Calculated properties

crystal; symmetry; case; theory; remark; result; measured
Sn8Pt3Pd; Pm-3m, No. 221; -; LAK; -; "optical reflectivity at a wavelength of 589 nm 59.45 %; extinction coefficient κ (λ = 589 nm) 3.801; extinction coefficient κ (λ = 193 nm) 2.465"; -
C18H10Cl2; P-1; -; HSE06+D3(BJ); -; V/N 10 A^3/atom; volume = 10.80 Å³/atom (293 K, diffraction)
TiZrAl4O10; Amm2, No. 38; -; SevenNet-l3i5 (machine-learned potential); -; frequency of the lowest Γ-point optical mode (negative values denote imaginary frequencies) -66.58 cm^-1; -
Y2Si2S7; C2/m, No. 12; -; PBEsol; -; "hole effective mass (harmonic mean over directions) 0.783 m_e; G_VRH 21.93 GPa; Young's modulus (Voigt–Reuss–Hill average) 57.48 GPa; ν_VRH 0.311; polycrystalline longitudinal elastic wave velocity v_l 5.232 km/s"; -
TiNb3C2N2; P3m1, No. 156; -; r2SCAN; -; electronic density of states near the Fermi level (within about 0.2 eV) 0.372 states/eV per atom; -
Al3Pd2Hf3; P-62m, No. 189; -; r2SCAN; -; electronic density of states near the Fermi level (within about 0.2 eV) 0.532 states/eV per atom; -
Mg3ZnPb2S4Se2; P1; -0.75% biaxial strain in the (001) plane; HSE06; -; computed E_gap 2.5 eV; -
CrTiHf2N4; Imma, No. 74; Imma order with 46% unlike pairs; PBEsol+DMFT; -; computed E_gap 0.0 eV; -
AlGa2ScN4; Pm, No. 6; at 2 GPa; PET-OMAD-S+D3(BJ) (machine-learned potential); -; V/N 11 A^3/atom; -
C10H6Cl2AuI4N2; P-1, No. 2; -; HSE06+D3(BJ); -; V/N 17 A^3/atom; -
C10H6As4Se4; Fmmm; -; r²SCAN+D3(BJ)-ATM; -; E_f 0.3 eV per atom; -
GeGaPSe; P3m1, No. 156; -; PET-OMat-S+D3(BJ) (machine-learned potential); without LO-TO splitting; highest phonon wavenumber at q = 0 (without LO–TO splitting) 360 cm^-1; -
MoNiH6; R-3m, No. 166; -; HSE06; -; θ_D from elastic constants 482.8 K; -
Ga6Zr; Fm-3m, No. 225; -; LDA; -; V/N 18 A^3/atom; -
Cd3Be2Se5; Imm2; -; SG4; -; V/N 23 A^3/atom; -
Cu3Mn2; I4/mmm, No. 139; -; r2SCAN; not the ground state; V/N 13 A^3/atom; -